DFT results

crystal & symmetry & case & functional & remark & result & measured \\
\hline
AgZnPO4 & I-4 & +1.6% biaxial strain in the (001) plane & DFT-HSE06 & - & average volume per atom 14.6 Å3/atom & unstrained AgZnPO4 (P21/c): volume 14.08 Å³/atom (296 K, diffraction) \\
intermetallic Au$_{3}$Zn$_{2}$ & No. 139 & - & DFT-r2SCAN & - & near-Fermi-level density of states (DOS, window half-width ≈ 0.2 eV) 0.239 states/eV per atom & - \\
Ba$_{3}$Sr$_{3}$As$_{2}$PBr$_{3}$ & No. 8 & - & DFT-r2SCAN & - & mean clamped-ion dielectric constant 5.139; orientationally averaged refractive index in the long-wavelength limit 2.267 & - \\
ordered Mg$_{0.5}$Cd$_{0.5}$O & No. 15 & - & DFT-PBEsol & - & average of the 2 shortest interatomic distances from the Cd site 2.123 Å & - \\
Lu$_{8}$Si$_{5}$C & No. 82 & - & DFT-r2SCAN & - & near-Fermi-level density of states (DOS, window half-width ≈ 0.4 eV) 0.310 states/eV per atom & - \\
tantalum(IV) sulfide & No. 166 & applied [11-20]–[1-100] shear of +2.25% & r2SCAN+D3(BJ) & - & computed energy band gap 0.00 eV & - \\
intermetallic NbZr$_{2}$ & No. 191 & - & DFT-r2SCAN & - & formation enthalpy 0.17 eV/atom & - \\
CaPd7 & Fm-3m & - & r2SCAN+D3(BJ)-ATM+SOC & - & formation enthalpy -0.29 eV/atom & - \\
LiC2O2 & C2/m & +2% biaxial strain in the (010) plane & HISS & without LO-TO splitting & highest-frequency Γ mode without LO–TO splitting 1948 cm^-1 & - \\
vanadium palladium nickel germanide (VPdNi$_{2}$Ge$_{2}$) & No. 99 & - & PBEsol+DMFT & - & largest long-lived d-shell local moment in the paramagnetic state 1.006 μ_B; max. d-shell μ$_{inst}$ 2.169 μ_B; quasi-particle mass in units of the bare band mass 1.627 & - \\
InB$_{3}$P$_{2}$As$_{2}$ & No. 38 & - & DFT-PBEsol & - & near-Fermi-level density of states (DOS, window half-width ≈ 0.2 eV) 0.053 states/eV per atom; polycrystalline shear modulus in the Voigt-Reuss-Hill approximation 56.05 GPa; Young's modulus (Voigt–Reuss–Hill average) 142.9 GPa; Poisson's ratio (Voigt–Reuss–Hill average) 0.275; H$_{V}$ (empirical estimate) 8.464 GPa; polycrystalline longitudinal elastic wave velocity v$_{l}$ 6.206 km s⁻¹ & - \\
Cd2Hg3Zn3Te8 & P3m1 & - & DFT-PBEsol & - & average volume per atom 31.9 Å3/atom & - \\
cesium potassium bromide (CsK$_{2}$Br$_{3}$) & No. 164 & - & PET-MAD-S 1.6+D3(BJ) (machine-learned potential) & - & average volume per atom 38.8 Å3/atom & - \\
boron monosulfide & No. 42 & - & HSE06+D3 & - & D$_{calc}$ 2.603 g cm⁻³; mean nearest-neighbor separation 1.827 Å; unit-cell parameter a 3.015 Å; unit-cell parameter b 13.90 Å; unit cell dimension c 5.218 Å; average of the 3 shortest interatomic distances from the S site 1.930 Å & - \\
cesium potassium silver fluoride (Cs$_{2}$KAgF$_{6}$) & No. 225 & - & DFT-r2SCAN & doubtful: a missing or small moment may come from starting with too little spin, or none & near-Fermi-level density of states (DOS, window half-width ≈ 0.2 eV) 1.048 states/eV per atom & - \\
Ga$_{7}$NP$_{3}$Bi$_{3}$ & No. 160 & - & DFT-HSE06 & - & computed energy band gap 0.00 eV & - \\
intermetallic WPt$_{2}$ & No. 71 & P = 4 GPa & AM05 & - & average volume per atom 14.7 Å3/atom & - \\
BaSrC4 & P-1 & - & r2SCANh+SOC & doubtful: it includes the strain energy of another functional's geometry & mixing energy relative to BaC$_{2}$ and SrC$_{2}$ in the C2/c structure 1.063 meV/atom & - \\
intermetallic MoNiCuAl & No. 216 & - & HLE17 & - & near-Fermi-level density of states (DOS, window half-width ≈ 0.2 eV) 0.547 states/eV per atom; avg. Fermi velocity v$_{F}$ 2.009 10⁵ m/s; near-E$_{F}$ spin polarization 52.68 %; largest atomic spin magnetic moment 1.612 μ_B & - \\
barium germanate & No. 148 & -0.5% isotropic strain within the (11-20) plane & DFT-r2SCAN & - & static k value 14.1 & - \\
cobalt platinum fluoride (CoPtF$_{6}$) & No. 148 & -1.6% isotropic strain within the (10-10) plane & SevenNet-l3i5 (machine-learned potential) & - & softest optical mode frequency at q = 0 (negative if unstable) 110.5 cm^-1 & - \\
beryllium tin phosphide (BeSnP$_{2}$) & No. 122 & - & PET-OMAD-S (machine-learned potential) & - & directionally averaged lattice thermal conductivity κ$_{L}$ at room temperature 28.67 W m-1 K-1; κ$_{L}$ perpendicular to c at room temperature 29.97 W m-1 K-1; κ$_{L}$ along the c axis at room temperature 26.06 W m-1 K-1; isotropic average of the lattice thermal conductivity tensor at room temperature in the absence of isotopic disorder 32.51 W m-1 K-1 & - \\
intermetallic ZrTi$_{2}$Ag & No. 123 & - & DFT-PBEsol & - & C13 103.3 GPa; C33 135.8 GPa; C44 77.33 GPa; Drude plasma energy ħω_p averaged over directions 3.205 eV; basal-plane Drude plasma energy ħω_p 3.349 eV; c-axis unscreened plasma energy 2.897 eV & - \\
intermetallic Ir$_{3}$Ni & No. 166 & - & MACE-MPA-0 (machine-learned potential) & - & average volume per atom 13.7 Å3/atom & - \\